Computed values

With DFT-HSE06, we obtain for monoclinic Ca2 Mg1 O8 P2 (#14) a computed minimum direct band gap of 7.23 eV.
With DFT-HSE06, we obtain for tetragonal Al1 B1 Cu2 S4 (#82) a computed minimum direct band gap of 3.00 eV.
With r2SCAN+rVV10, we obtain for orthorhombic O13 Re2 S2 (#32) a computed minimum direct band gap of 2.87 eV.
With SCAN, we obtain for InIr2O6 (P21/m) a computed minimum direct band gap of 0.18 eV.
Calculations on Ag2SnTe2Se (Cmc21) with DFT-HSE06 yield a computed minimum direct band gap of 0.53 eV and a computed band gap with SOC of 0.36 eV.
With DFT-HSE06, we obtain for orthorhombic Cs1 La1 Mg1 Te3 (#63) a computed minimum direct band gap of 2.65 eV.
With HSEsol, we obtain for tetragonal ordered Mg0.25Hg0.25Zn0.5Se (#121) a computed minimum direct band gap of 1.89 eV, a computed band gap with SOC of 1.76 eV, a ρ_calc of 5.67 g/cm^3 and an energy above the lowest-energy combination of other phases of 22 meV per atom.
Calculations on monoclinic F8 Sr1 Y2 (#12) with DFT-HSE06 yield a computed minimum direct band gap of 9.46 eV and a computed band gap with SOC of 9.41 eV.
Calculations on CuMg2InS4 (I-42m) with DFT-HSE06 yield a computed minimum direct band gap of 2.47 eV, a ρ_calc of 3.33 g/cm^3 and an energy above the lowest-energy combination of other phases of 17 meV per atom.
With DFT-HSE06, we obtain for orthorhombic Ac2 O5 Sr2 (#64) a computed minimum direct band gap of 4.98 eV, a computed band gap with SOC of 4.85 eV, a ρ_calc of 7.69 g/cm^3 and an energy above the lowest-energy combination of other phases of 105 meV per atom.
With DFT-HSE06, we obtain for rhombohedral Bi2 Ge1 Te4 (#166) a computed minimum direct band gap of 1.22 eV and a computed band gap with SOC of 0.27 eV. As measured, it has a band gap of 0.18 eV and a band gap of 0.2 eV.
Calculations on triclinic zinc molybdate with DFT-HSE06 yield a computed minimum direct band gap of 5.17 eV. When it is measured, the optical gap is 3.96 eV (roughly, as the cut-off of a 2 mm thickness, at an unstated temperature, by optical transmission, on a single crystal).
Calculations on sulvanite-type copper vanadium telluride with DFT-HSE06 yield a computed minimum direct band gap of 1.35 eV.
Calculations on Mg2CdS3 (Cmc21) with DFT-HSE06 yield a computed minimum direct band gap of 3.74 eV.
With DFT-HSE06, we obtain for monoclinic Cu2 Se3 Zr1 (#12) a computed minimum direct band gap of 1.42 eV, a computed band gap with SOC of 1.14 eV, a ρ_calc of 5.87 g/cm^3 and an energy above the lowest-energy combination of other phases of -29 meV per atom.
Calculations on orthorhombic Ag1 Cu2 P1 S4 (#31) with HSE06+D3 yield a computed minimum direct band gap of 2.83 eV, a computed band gap with SOC of 2.64 eV, a ρ_calc of 4.56 g/cm^3 and an energy above the lowest-energy combination of other phases of -5 meV per atom.